- CaTiO3 (calcium titanate) [Pm-3m]: DFT-HSE06 theoretical band gap 3.3 eV [experimental value: CaTiO3 (Pnma): band gap 3.51 eV (powder, 295 K, UV-vis)]
- CuAu-I ordered In0.5Ga0.5As: DFT-r2SCAN theoretical band gap 0.3 eV [experimental value: In0.5Ga0.5As (alloy, F-43m): band gap 0.75 eV]